At the DFT (PBE) level, TiMo3S5Te3 (P3m1) (remark: doubtful: it includes the strain energy of another functional's geometry) shows a formation energy per atom of -0.65 eV per atom.
At the WC level, an atomically thin sheet of HfSSe (remark: doubtful) shows an EA of 5.18 eV.
At the PET-MAD-S 1.6 (machine-learned potential) level, Si3Ge2C3 (Cmm2) (-1.5% biaxial strain in the (001) plane) shows a strain energy of 5.339 meV/atom and an average in-plane stress (tensile positive) of -4.403 GPa.
According to HSE06+D3(BJ), InAlN2 (P3m1) has a calculated minimum vertical band gap of 1.723 eV. Measurements on Al0.5In0.5N (alloy, wurtzite, P63mc) find an optical gap of 2.56 eV (film, sputtered on sapphire, degenerate n-type 10^20-10^21 cm-3, Burstein-Moss shifted).
According to DFT (r2SCAN), TiTaSi2 (Pm) (at 7.5 GPa) has a longest Si–X distance (X = first-shell neighbor) of 2.907 Å and a volume strain ε$_{V}$ of -4.396 %.
At the DFT (PBEsol) level, CsAu (Pm-3m) (on the lattice of RbAu) shows a mean NN distance of 3.497 Å and an average Cs-site bond length (8 nearest neighbors) of 3.497 Å.
At the DFT (PBEsol) level, Na$_{6}$AsPS$_{4}$Se$_{4}$ (P1, No. 1) ((001) in-plane biaxial strain of +1%) shows an average electron effective mass of 0.50 mₑ.
According to PBE0@PBE, RbAuSe (Cmcm) (+3% shear strain between [001] and [010]) has a calculated minimum vertical band gap of 3.515 eV.
At the HSE06@PBE level, Ge$_{2}$BiSb$_{3}$Se$_{8}$ (Cm, No. 8) (remark: doubtful: the step to a band edge, which was taken from another method's bands, may not hold here) shows a calculated electronic band gap of 0.24 eV.
At the DFT (PBEsol) level, rock-salt InN (Fm-3m) (on the lattice of ZrN) (remark: without LO-TO splitting) shows a highest-frequency Γ mode without LO–TO splitting of 339 1/cm. When InN (F-43m) is measured, the highest zone-centre phonon is 457 cm⁻¹ (film, Raman scattering).
At the DFT (PBEsol) level, InSb (indium antimonide) (P4/mmm, No. 123) shows a density of states within about 0.2 eV of the Fermi energy of 0.500 states/eV per atom and an average electron speed at the Fermi level of 9.969 10⁵ m/s.
At the DFT (PBE) level, LaPdGa$_{2}$ (Cmmm, No. 65) (uniaxial [001] strain of -3%) shows a longest Ga–X distance (X = first-shell neighbor) of 2.633 Å and a mean strain normal to the load axis of 0.979 %.
According to GLLB-SC, InGa$_{3}$Se$_{3}$S (P3m1, No. 156) has an average electron effective mass of 0.18 mₑ.
At the DFT (PBEsol) level, Y$_{3}$AlIn$_{2}$N$_{6}$ (P31m, No. 157) shows a reciprocal of the direction-averaged inverse hole effective mass of 2.157 mₑ.
At the hybrid DFT (HSE06) level, LaAlZrO$_{5}$ (Amm2, No. 38) (P = 6 GPa) shows a calculated minimum vertical band gap of 5.103 eV.
According to DFT-LDA, ZnNiPCl (I-4m2) (at 3 GPa) has a calculated electronic band gap of 0.00 eV.
At the PBE+U level, RbKMn$_{2}$F$_{8}$ (C2/m, No. 12) shows a formation energy per atom of -2.95 eV per atom.
According to DFT (PBEsol), Sr$_{2}$HfSnO$_{6}$ (I4/m, No. 87) ((001) in-plane biaxial strain of +1.5%) has an atomic volume of 13.6 Å^3/atom.
At the PBE+D3(BJ) level, BiSeI (bismuth selenoiodide) (Pnma, No. 62) (uniaxial [010] strain of +0.8%) shows a longest Bi–X distance (X = first-shell neighbor) of 2.867 Å and a mean strain normal to the load axis of -0.265 %.
According to HSE06@PBE, Ga$_{8}$Se$_{5}$S$_{3}$ (P3m1, No. 156) ((0001) in-plane biaxial strain of -4.5%) has a calculated electronic band gap of 2.25 eV.
At the DFT (r2SCAN) level, an atomically thin sheet of CdSn$_{2}$O$_{3}$ (same cell size and shape as MgSn$_{2}$O$_{3}$) shows an EA of 3.50 eV.
At the DFT (PBEsol) level, Fe$_{3}$Co$_{10}$Ni (P3m1, No. 156) shows a cell parameter a of 2.454 Å, a c-axis lattice parameter of 28.20 Å, a volumetric mass density of 9.206 g/cm3 and a mean NN distance of 2.438 Å.
According to DFT-LDA, L10 NiFe (P4/mmm, No. 123) (uniaxial [001] strain of +2%) has a density of states within about 0.2 eV of the Fermi energy of 0.774 states/eV per atom, an average electron speed at the Fermi level of 3.787 10⁵ m/s, a near-E$_{F}$ spin polarization of -6.17 %, a largest atomic spin magnetic moment of 2.259 Bohr magnetons, a strain energy of 2.979 meV/atom and a longitudinal stress in uniaxial tension (+) or compression (−) of 4.685 GPa. As measured, unstrained Fe0.5Ni0.5 (alloy, Fm-3m) has an ordered moment of 2.6 μB (for Fe, neutron diffraction and magnetometry).
At the PET-OMAD-S (machine-learned potential) level, NaLi$_{5}$P$_{2}$ (P3m1, No. 156) ((0001) in-plane biaxial strain of -1%) shows a strain energy of 0.920 meV/atom and an average in-plane stress (tensile positive) of -0.974 GPa.
At the DFT (r2SCAN) level, Fe3NiCr2O8 (C2/m) shows a largest atomic spin magnetic moment of 3.900 Bohr magnetons.
At the DFT (PBE) level, YScSi$_{2}$O$_{7}$ (C2, No. 5) ((001) in-plane biaxial strain of +1%) shows a cell parameter a of 6.818 Å, a lattice parameter b of 8.864 Å, a c-axis lattice parameter of 4.692 Å, a volumetric mass density of 3.619 g/cm3, a mean NN distance of 1.744 Å and a min. Sc–1NN distance of 2.137 Å.
According to MS2, PtPd$_{3}$Ge$_{4}$ (Pm, No. 6) ((001) in-plane biaxial strain of -2%) has a density of states within about 0.2 eV of the Fermi energy of 0.300 states/eV per atom.
At the SCAN level, FeAlN$_{2}$O$_{8}$ (C2, No. 5) shows a calculated electronic band gap of 1.40 eV.
According to MACE-MPA-0 (machine-learned potential), TiTaC$_{2}$ (Pmmn, No. 59) (uniaxial [100] strain of +1.6%) has an atomic volume of 10.8 Å^3/atom.
According to PET-MAD-S 1.6+D3(BJ) (machine-learned potential), KSbS$_{2}$ (R$\bar{3}$m, No. 166) has a polycrystalline shear modulus in the Voigt-Reuss-Hill approximation of 25.62 GPa, a Young's modulus (Voigt–Reuss–Hill average) of 63.88 GPa, a single-crystal elastic constant C11 of 80.32 GPa, a single-crystal elastic constant C12 of 22.50 GPa, a single-crystal elastic constant C13 of 26.94 GPa and a single-crystal elastic constant C33 of 65.94 GPa.
According to DFT (r2SCAN), Zr$_{2}$TiPtSi$_{4}$ (Pm, No. 6) ((100) in-plane biaxial strain of -1%) has a density of states within about 0.2 eV of the Fermi energy of 0.388 states/eV per atom, a strain energy of 2.357 meV/atom and an average in-plane stress (tensile positive) of -2.254 GPa.
At the DFT-LDA level, Re$_{2}$Cr (P$\bar{3}$m1, No. 164) ((10$\bar{1}$0) in-plane biaxial strain of -1.2%) shows an atomic volume of 13.4 Å^3/atom.